Pt2MgCoO4 (P2/m); DFT-PBEsol; V/N 10.5 Å³ per atom
niobium molybdenum chromium nitride (NbMo₂CrN₄) (P2/m, #10), +2.25% strain applied along the [100] axis; DFT-PBEsol; V/N 9.7 Å³ per atom
chromium sulfide (Cr₅S₈) (P-3m1, #164), at p = 2 GPa; DFT-PBE; V/N 16.7 Å³ per atom
K4Li2AsP (Amm2); PET-OMAD-S+D3(BJ) (machine-learned potential); V/N 26.6 Å³ per atom
cubic barium titanate (Pm-3m, #221); PBEsol+U; V/N 12.8 Å³ per atom [experiment: volume 13.61 Å³/atom (diffraction)]
CuIn (R-3m), at 5 GPa; DFT (r2SCAN); V/N 16.8 Å³ per atom
cubic perovskite BaMoO₃ (Pm-3m, #221), at p = 5 GPa; DFT-PBE; V/N 13.0 Å³ per atom
barium lead ruthenium oxide (BaPbRu₂O₆) (P4/nbm, #125); SevenNet-l3i5 (machine-learned potential); V/N 13.1 Å³ per atom